Q: What does r2SCAN+rVV10 give for hexagonal S1 Se3 Ta2 [#187]?
A: The bulk modulus B$_{0}$ is 50 GPa.

Q: What does DFT-r2SCAN give for monoclinic Co4 La5 [#12]?
A: The bulk modulus B$_{0}$ is 31 GPa.

Task: estimate the DFT-r2SCAN result for tetragonal Ge3 La2 Mg1 Rh4 [#115].
Answer: bulk modulus B$_{0}$ 127 GPa

Task: estimate the DFT-r2SCAN result for YPd9Bi2 [P4/mmm].
Answer: bulk modulus B$_{0}$ 140 GPa

Task: estimate the r2SCAN+rVV10 result for tetragonal Ca1 Ga1 La2 N1 [#123].
Answer: bulk modulus B$_{0}$ 68 GPa

Q: What does r2SCAN+U give for MnPdO4 [P21/c]?
A: The bulk modulus B$_{0}$ is 219 GPa.

Task: estimate the DFT-r2SCAN result for cubic As6 Ru7 U4 [#229].
Answer: bulk modulus B$_{0}$ 176 GPa

Task: estimate the DFT-r2SCAN result for rhombohedral Co8 Fe3 Ga5 [#166].
Answer: bulk modulus B$_{0}$ 190 GPa

Q: What does DFT-r2SCAN give for monoclinic C3 Mn2 Zr2 [#12]?
A: The bulk modulus B$_{0}$ is 153 GPa.

Task: estimate the r2SCAN+rVV10 result for rhombohedral indium monoselenide.
Answer: bulk modulus B$_{0}$ 28 GPa
In experiments on it, the bulk modulus is 35 GPa (3-layer polytype, ultrasonic measurement).

Task: estimate the DFT-r2SCAN result for rhombohedral Co15 Ga2 Sm2 [#166].
Answer: bulk modulus B$_{0}$ 157 GPa

Task: estimate the DFT-r2SCAN result for Na3Ir(NO2)6 [R-3m].
Answer: bulk modulus B$_{0}$ 38 GPa